- 2H-MoTe2 (#194): r²SCAN+D4 smallest energy separation to the next band among states near the valence band maximum 0.07 eV, m_h* along the lightest direction 1.18 m₀, hole effective mass in the heaviest direction 1.79 m₀, energy separation between the highest and second-highest valence bands at the VBM k-point 0.53 eV, average in-plane hole effective mass 1.18 m₀
- Sr2AlHO3 (I4mm): r²SCAN ε_∞ 3.53, lowest optical phonon frequency ω_opt(Γ) 132 cm-1, highest zone-centre phonon wavenumber with the longitudinal-optical (LO) correction 1011 cm-1, average polar-mode frequency ⟨ω⟩ 289 cm-1
- NaPd3TlS2 (R-3m): PET-OMAD, Reuss's bound at 300 K (on a structure that the potential relaxed and DFT didn't) bulk modulus in the Reuss approximation at room temperature computed with a machine-learned force field 55 GPa
- rhombohedral CuS (#166): PBEsol density 4.72 g cm⁻³, N(E_F) 0.37 per eV per atom; vs measured: CuS (hexagonal, P63/mmc): density 4.68 g/cm³ (293 K)
- hexagonal CsLi(NH2)2 (#180): an optimally tuned hybrid (PBE-based) tuned short-range Fock exchange fraction α 35.0 %, spread of the Wannier function used for tuning 1.85 Å²
- tetragonal NbOCl3 (#113): the Bethe-Salpeter equation (on r²SCAN's bands) total oscillator strength f_tot of the first bright exciton 0.50 per nm³, exciton singlet–triplet splitting 376.4 meV, oscillator strength f of the lowest-energy bright exciton, maximized over light polarization 0.8 per nm³, lowest singlet exciton binding energy from the Bethe–Salpeter equation 1.765 eV, energy of the first bright exciton relative to the lowest singlet 413 meV
- NaAlS2 (R-3m), temperature: 300, bands: hse06, carriers: holes, doping: 19: strained cells' levels (r²SCAN, without spin-orbit coupling) DP constant for holes 2.5 eV
- CdGa2Te4 (P-42m): r²SCAN+rVV10 V/N 32.0 Å^3/atom; vs measured: CdGa2Te4 (I-4): volume 31.32 Å³/atom (diffraction)
- orthorhombic BaW2P2 (#38): PBE magnetization M 0.00 μB per atom
- cubic perovskite BaSiO3 (Pm-3m): r²SCAN+rVV10 density 6.56 g cm⁻³, energy relative to competing phases 456 meV/atom, cohesive energy 5.94 eV atom⁻¹; vs measured: BaSiO3 (orthorhombic, P212121): density 4.399 g/cm³ (298 K)
- tetragonal CaInAlS4 (#82): r²SCAN density 3.08 g cm⁻³
- Tl2PbSb (P4/nmm): PBEsol, at 300 K with vibrations PBEsol volume at room temperature including vibrational effects 29.91 Å^3/atom
- orthorhombic BaPdTe2 (#63): optB86b-vdW formation energy from the elements -0.97 eV atom⁻¹
- orthorhombic NbMoSn (#63): r²SCAN density 9.41 g cm⁻³, energy relative to competing phases 126 meV/atom, cohesive energy 5.08 eV atom⁻¹, N(E_F) 0.81 per eV per atom
- hexagonal CsZnSb (#194): HSE06 calculated E_g^dir 1.23 eV
- cubic TlAlO2 (#227): r²SCAN V/N 16.0 Å^3/atom; vs measured: TlAlO2 (R-3m): volume 14.90 Å³/atom (diffraction)
- Ca4PH3I2 (R-3m): r²SCAN magnetization M 0.00 μB per atom
- HfTi2Se2S4 (Cm): HSE06 calculated bandgap 0.65 eV
- cubic NbPtAl2 (#225): PBE magnetization M 0.34 μB per atom
- trigonal Ga3AsS2 (#156): r²SCAN (remark: or more) hole effective mass in the heaviest direction 50 m₀
- trigonal Mg2MoTe2Cl4 (#156): r²SCAN+rVV10 with independent particles and HSE06's gap, where absorption reaches 1 per μm E(α = 1 μm⁻¹) 1.38 eV
- BeHI (P212121): r²SCAN+rVV10 V/N 18.9 Å^3/atom
- rhombohedral GeP3 (#166): r²SCAN V/N 18.2 Å^3/atom; vs measured: volume 17.81 Å³/atom (diffraction)
- MgNi2Si2 (I4/mmm): r²SCAN phonon-limited resistivity at room temperature along the most conductive direction (r2SCAN) 14.36 μΩ-cm, resistivity ratio of the least conductive to the most conductive direction at the r2SCAN level 1.08, phonon-limited resistivity at 77 K from the Ziman formula (r2SCAN) 2.24 μΩ-cm, phonon-limited temperature coefficient of resistivity α (r2SCAN, 300 K) 0.379 % per K, Drude momentum relaxation time at room temperature calculated with r²SCAN 10.7 fs, intraband plasma energy at the r2SCAN level 5.50 eV
- BaGeSiF (P4/nmm): r²SCAN+rVV10 lowest plasma energy E_p over electric-field directions 0.20 eV, flat-surface solar absorptance 51 %, plasmonic FOM (−Re ε/Im ε) at 633 nm 0.00, reflectance at 633 nm 44 %
- orthorhombic NiSi4P3 (#25): a learned potential, at 300 K with vibrations, on a structure that the potential relaxed and DFT didn't finite-temperature volume V at room temperature (MLIP, vibrations included) 17.90 Å^3/atom
- defect chalcopyrite HgIn2Te4 (#82): r²SCAN density 6.15 g cm⁻³, energy relative to competing phases -22 meV/atom, cohesive energy 2.46 eV atom⁻¹; vs measured: density 6.3 g/cm³ (defect chalcopyrite, structure assignment uncertain)
- orthorhombic TiFeP (#62): r²SCAN magnetization M 0.00 μB per atom
- cubic GdMgOsH6 (#216): r²SCAN formation energy from the elements -0.42 eV atom⁻¹
- hexagonal Hf3IrAu2Al3 (#174): r²SCAN magnetization M 0.00 μB per atom
- monoclinic Pb2Ge10Te11I2 (#8): r²SCAN+rVV10 formation energy from the elements -0.14 eV atom⁻¹
- hexagonal PdPt3 (#194): linear response in PBEsol electron-phonon coupling parameter λ_el-ph 0.61